First-principles data

At the r²SCAN level, CaMn2O3 (Immm) shows a ρ_calc of 4.612 g/cc, an average nearest-neighbor distance ⟨dNN⟩ of 2.219 angstrom, a cell parameter a of 3.212 angstrom, a length of lattice vector b of 4.627 angstrom, a unit cell dimension c of 9.590 angstrom and a ⟨d⟩ from the Mn site to its 4 NNs of 2.228 angstrom.

At the r2SCAN+rVV10 level, CrW3C2N2 (P3m1) shows a V/N of 10 Å³/atom.

At the vdW-DF-C09 level, BaCuZn2 (R-3m) shows an E_form of -0.1 eV/atom.

According to PET-OMat-S (machine-learned potential), ReWCr10 (P-1) (+2% biaxial strain in the (001) plane) has an E_strain of 13.09 meV per atom and an average in-plane normal stress (+ tensile, − compressive) of 8.289 GPa.

At the SevenNet-l3i5 (machine-learned potential) level, MnPtGe (P6_3/mmc) shows a V/N of 15 Å³/atom.

At the HSE level, Cu2HgSiS4 (I-42m) (P = 6 GPa) shows a volumetric change of -6.564 %.

According to r²SCAN, Hf8V (I4/mmm) has an electronic density of states near the Fermi level (within about 0.2 eV) of 1.465 states/eV per atom.

According to r²SCAN, Mo2Ga2C (P6_3/mmc) (-0.8% axial strain in the [0001] direction) has a V/N of 14 Å³/atom.

According to PET-MAD-S 1.6 (machine-learned potential), TiMo3Ge8 (Pm) has an E_form of -0.2 eV/atom.

At the EV93 level, chalcopyrite copper indium sulfide (I-42d) (P = 4.5 GPa) shows a calculated E_gap of 0.7 eV. Measurements on CuInS2 (I-42d) at ambient pressure find a band gap of 1.56 eV (powder, optical transmission).

At the r2SCAN+rVV10 level, RhCu2Al4 (C2/m) shows a V/N of 14 Å³/atom.

According to PBEsol+DMFT, CrIr2Sn (Fm-3m) has a maximum long-time d-shell magnetic moment in the paramagnetic phase of 3.759 μ_B and a largest instantaneous d-electron local moment of 3.931 μ_B.